Simulation summary

| Compound | Symmetry | System | observed | Method | Mean atomic volume [Å^3/atom] |
|---|---|---|---|---|---|
| triclinic tungsten(VI) oxide | - | - | volume 13.19 Å³/atom (diffraction) | DFT-PBEsol | 13.7 |
| hexagonal FeCo₃Ni₃ | P6₃/m, hexagonal | -2.4% equibiaxial strain in (0001) | - | DFT-PBEsol | 10.1 |
| K2NiF4-type calcium orthogermanate | - | uniaxial [110] strain of +0.5% | unstrained Ca2GeO4 (Pnma): volume 14.46 Å³/atom (295 K, diffraction) | PET-OMAD-S+D3(BJ) (machine-learned potential) | 11.4 |
| tetragonal UCuAs₂ | P4/nmm, tetragonal | - | - | DFT-r2SCAN | 18.9 |
| RuRhNi3Al5 | P4mm | - | - | DFT-r2SCAN | 12.4 |
| tetragonal CdSnZn₂Te₄ | I4̄, tetragonal | - | - | DFT-HSE06 | 34.4 |
| chalcopyrite CuAlS2 | I-42d | +1% biaxial strain in the (110) plane | unstrained CuAlS2 (I-42d): volume 18.57 Å³/atom (diffraction) | DFT-r2SCAN | 18.6 |
| monoclinic niobium diarsenide | C2/m, monoclinic | - | volume 18.01 Å³/atom (295 K, diffraction) | DFT (LDA) | 17.5 |
| hexagonal Cd₂WNbN₄ | P6̄m2, hexagonal | at a pressure of 10 GPa | - | PET-OMat-S (machine-learned potential) | 11.4 |
| cubic HfPdCuIn | F4̄3m, cubic | - | - | DFT-r2SCAN | 16.8 |
| tetragonal TaRuCo₂ | I4/mmm, tetragonal | -0.8% equibiaxial strain in (001) | - | DFT-r2SCAN | 12.6 |
| rhombohedral Zr₂SnB | R3̄m, rhombohedral | - | - | DFT-PBEsol | 18.8 |
| trigonal Pt₂Ti₃Si₄ | P3m1, trigonal | - | - | DFT-r2SCAN | 16.6 |
| trigonal Rh₃NiGa₂ | P3̄m1, trigonal | - | - | PET-OMat-S (machine-learned potential) | 13.5 |
| nickel orthosilicate spinel | - | +1% equibiaxial strain in (001) | unstrained Ni2SiO4 (Fd-3m): volume 9.30 Å³/atom (293 K, diffraction) | DFT-r2SCAN | 9.4 |
| cubic perovskite barium bismuthate | - | at a pressure of 8 GPa | BaBiO3 (C2/m) at ambient pressure: volume 16.42 Å³/atom (diffraction) | mBEEF | 15.8 |
| orthorhombic Cu₂CdSiTe₄ | Ama2, orthorhombic | - | - | DFT-r2SCAN | 28.1 |
| BGa2Sb3As6 | P3m1 | - | - | r²SCAN+D3(BJ) | 25.9 |
| L12 PdCu₃ | - | uniaxial [110] strain of -0.75% | unstrained PdCu3 (Pm-3m): volume 12.56 Å³/atom (diffraction) | EAM (force field) | 12.6 |
| monoclinic In₄AlN₅ | Cm, monoclinic | - | - | DFT-r2SCAN | 14.4 |
| trigonal Hf₂RhNi₃Al₂ | P3m1, trigonal | - | - | DFT-r2SCAN | 14.7 |
| Fe3Co2PtNi6 | Pm | - | - | DFT-PBEsol | 11.0 |
| hexagonal TiVIr₆ | P6̄m2, hexagonal | at a pressure of 20 GPa | - | HSEsol | 12.9 |
| orthorhombic TaIr₂ | Cmmm, orthorhombic | uniaxial [100] strain of -3% | - | PET-OMat-S (machine-learned potential) | 15.4 |
| tetragonal PbZn₄Se₅ | I4̄m2, tetragonal | - | - | DFT-HSE06 | 25.9 |
| W2C | P-31m | +2% biaxial strain in the (11-20) plane | - | DFT-PBEsol | 12.6 |
| tetragonal V₃Co₂Pt | P4/mmm, tetragonal | - | - | MS-PBEl | 12.3 |
| trigonal W₂Mo₂S₅Te₃ | P3m1, trigonal | uniaxial [112̄0] strain of -2.4% | - | PET-OMat-S+D3(BJ) (machine-learned potential) | 19.5 |
| K2SiAsP | Ima2 | - | - | DFT-HSE06 | 28.6 |
| 87R-SiC | R3m | +0.75% uniaxial strain along [1-100] | unstrained SiC (R3m): volume 10.35 Å³/atom (diffraction) | Tersoff (force field) | 10.4 |
| trigonal Sr₂SnTe₃ | P3̄m1, trigonal | - | - | DFT-r2SCAN | 36.2 |
| tetragonal ZrNbMo₂Cr₄C₄ | I4mm, tetragonal | at a pressure of 7.5 GPa | - | DFT-r2SCAN | 11.2 |